Computed values

Within HSE06@PBE, ordered In0.5GaAl0.5O3 [R3] is found to have a calculated maximum bandgap in the neighbourhood of the Fermi energy of 4.324 eV and a calculated energy of the lowest unoccupied state relative to the highest occupied state of 4.324 eV.
Neutral antisite Zn on the S sublattice (ZnS) in ordered ZnS0.5Se0.5 [P-4m2] (supercell of 32 atoms) was studied in PBE, where its calculated maximum bandgap in the neighbourhood of the Fermi energy equals 1.209 eV and its calculated energy of the lowest unoccupied state relative to the highest occupied state equals 0.085 eV.
Within PBEsol, substitutional Ga on the Cd site (GaCd) (next to 1 F and 3 O) in LiCd5O3F5 [R3m] (sublattice concentration 1/10) is found to have a calculated maximum bandgap in the neighbourhood of the Fermi energy of 0.355 eV and a calculated energy of the lowest unoccupied state relative to the highest occupied state of 0.000 eV.
Ga3Al3As5Sb [P3m1] was studied in HSE03, where its calculated maximum bandgap in the neighbourhood of the Fermi energy equals 0.564 eV and its calculated energy of the lowest unoccupied state relative to the highest occupied state equals 0.564 eV.
Within PBE, C substituting for N (next to 2 Al) in YScAl4N6 [Cm] (5.56% C) is found to have a calculated maximum bandgap in the neighbourhood of the Fermi energy of 1.743 eV and a calculated energy of the lowest unoccupied state relative to the highest occupied state of 0.468 eV.
A neutral Ta vacancy defect (VTa) (site 2 of 2) in LaYTa2O8 [C2] (supercell of 24 atoms) was studied in PBEsol, where its calculated maximum bandgap in the neighbourhood of the Fermi energy equals 2.943 eV and its calculated energy of the lowest unoccupied state relative to the highest occupied state equals 0.452 eV.
Within PBEsol, BaSi2 [Pnma] is found to have a calculated maximum bandgap in the neighbourhood of the Fermi energy of 0.627 eV and a calculated energy of the lowest unoccupied state relative to the highest occupied state of 0.627 eV. Experiment gives it a band gap of 1.24 eV (diffuse reflectance).
Within r²SCAN, neutral antisite Sn on the Ge sublattice (SnGe) in ordered Sn0.25Ge0.5Si0.25O2 [C2/m] (supercell of 36 atoms) is found to have a calculated maximum bandgap in the neighbourhood of the Fermi energy of 2.946 eV and a calculated energy of the lowest unoccupied state relative to the highest occupied state of 2.946 eV.